- orthorhombic GaAsS3 [Cmc21, no. 36]: rev-vdW-DF2 volume 20.1 A^3/atom
- cubic Zr3V3C [Fd-3m, no. 227]: r²SCAN volume 16.6 A^3/atom
- Li2Ba2Tl [C2/c]: r²SCAN volume 36.0 A^3/atom
- orthorhombic Ho4InSe2 [Cmcm, no. 63]: r2SCAN+rVV10 volume 26.1 A^3/atom
- Cr5B3 [I4/mcm]: GGA-PBEsol volume 8.9 A^3/atom [experimental value: volume 9.91 Å³/atom (diffraction)]
- orthorhombic Sr4Hf3O10 [Cmce, no. 64]: r2SCANh volume 15.6 A^3/atom
- Pd2V8O15 [C2/c]: r²SCAN volume 10.3 A^3/atom
- ReNi [P4/mmm]: r²SCAN volume 12.6 A^3/atom
- monoclinic CuSn2As3 [Cc, no. 9]: r²SCAN volume 25.6 A^3/atom
- Ba6Y2Ga4O15 [P2/c]: r²SCAN volume 16.3 A^3/atom
- hexagonal MnRuAs [P-62m, no. 189]: r²SCAN volume 14.8 A^3/atom [experimental value: volume 14.76 Å³/atom (diffraction)]
- Co2Si [Pnma]: r²SCAN volume 10.4 A^3/atom [experimental value: volume 10.89 Å³/atom (diffraction)]